Computed values

According to PBE, orthorhombic titanium orthosilicate in Cmmm has a transverse speed of sound in a polycrystal of 5.910 km/s and an elastic Debye temperature of 926.4 K. At the PBE level, monoclinic TaSbO5 in Pm shows a transverse speed of sound in a polycrystal of 3.171 km/s and an elastic Debye temperature of 438.4 K. According to PET-OMAD-S (machine-learned potential), CdHgZn3Te5 in Cc has a transverse speed of sound in a polycrystal of 1.705 km/s and an elastic Debye temperature of 182.1 K. According to PBE+U+D3, orthorhombic CsAgO in Cmcm has a transverse speed of sound in a polycrystal of 1.046 km/s and an elastic Debye temperature of 112.6 K. When GeO2 (P42/mnm) is measured, the transverse speed of sound is 4.9 km/s (rutile, 298 K) and the Debye temperature is 870 K (tetragonal). At the PBEsol level, tetragonal germanium oxide shows a transverse speed of sound in a polycrystal of 4.683 km/s and an elastic Debye temperature of 732.6 K. In experiments on Si (Ia-3), the Debye temperature is 517 K (polycrystal, calorimetric, low-temperature heat capacity). In experiments on Si (Fd-3m), the transverse speed of sound is 5.34 km/s. At the PBE level, elemental silicon-III shows a transverse speed of sound in a polycrystal of 5.001 km/s and an elastic Debye temperature of 621.3 K. At the PBEsol level, monoclinic GaAl5N6 in Pm shows a transverse speed of sound in a polycrystal of 5.578 km/s and an elastic Debye temperature of 839.1 K. In the lab, GeTe (R3m) shows a transverse speed of sound of 1.8 km/s (polycrystal, resonant ultrasound spectroscopy). In the lab, GeTe (trigonal, distorted NaCl, R3m) shows a Debye temperature of 205 K (calorimetric, 3-D Debye fit to heat capacity, 50 K to room temperature). According to PBE, cubic germanium monotelluride in Fm-3m has a transverse speed of sound in a polycrystal of 2.602 km/s and an elastic Debye temperature of 284.3 K. According to vdW-DF-C09, rhombohedral GaBP2 in R3m has a transverse speed of sound in a polycrystal of 4.595 km/s and an elastic Debye temperature of 599.8 K. When GaAs (F-43m) is measured, the transverse speed of sound is 3.35 km/s (single crystal, 300 K, piezoelectrically active shear mode). When GaAs (zinc blende, F-43m) is measured, the Debye temperature is 360 K (calorimetric). According to GFN1-xTB (tight binding), wurtzite gallium(III) arsenide has a transverse speed of sound in a polycrystal of 2.444 km/s and an elastic Debye temperature of 280.5 K. According to PBEsol, orthorhombic B2AlN3 in Imm2 has a transverse speed of sound in a polycrystal of 7.913 km/s and an elastic Debye temperature of 1346 K. At the r2SCAN level, orthorhombic Sn2GeSiO8 in Cmm2 shows a transverse speed of sound in a polycrystal of 4.528 km/s and an elastic Debye temperature of 691.0 K.